Simulation summary

At the HSE level, MgSiF6 [R-3] shows a computed E_g^dir of 10.41 eV.

According to HSE, K2PbO3 [Cmc21] has a computed E_g^dir of 2.75 eV and a computed E_g^SOC of 2.74 eV.

In the lab, SnTe (Fm-3m) shows a band gap of 0.2 eV. At the HSE level, SnTe [Cmcm] shows a computed E_g^dir of 0.86 eV.

At the HSE level, K2SnBi2 [Ibam] shows a computed E_g^dir of 0.77 eV.

According to r2SCAN+rVV10, Cs2MoBr6 [I4/mmm] has a computed E_g^dir of 0.18 eV.

At the HSE level, K2Li2ZrTe4 [C2/m] shows a computed E_g^dir of 0.90 eV.

At the HSE level, MgS2 [Pa-3] shows a computed E_g^dir of 3.75 eV.

At the r2SCAN+rVV10 level, CaY2Se4 [P2/m] shows a computed E_g^dir of 1.47 eV.

At the HSE level, NaCdSb [Pnma] shows a computed E_g^dir of 0.57 eV.

At the r2SCAN+rVV10 level, ZrO(C4O4) [P4/m] shows a computed E_g^dir of 2.83 eV.

According to r²SCAN, NaScSi2O6 [C2/c] has a computed E_g^dir of 5.81 eV.

Measurements on PbClF (P4/nmm) find a band gap of 5.2 eV (single crystal, reflection spectroscopy). At the GGA-PBEsol level, PbClF [F-43m] shows a computed E_g^dir of 4.07 eV.

According to HSE, La4O4TeS [P4/mmm] has a computed E_g^dir of 2.89 eV.

At the HSE level, Ca2RhH7 [Fm-3m] shows a computed E_g^dir of 1.80 eV.

In experiments on ZnAs2 (P21/c), the band gap is 0.9 eV (298 K). At the HSE level, ZnAs2 [I4122] shows a computed E_g^dir of 1.54 eV.

According to HSE, B4P4N4Se3 [P3] has a computed E_g^dir of 3.15 eV.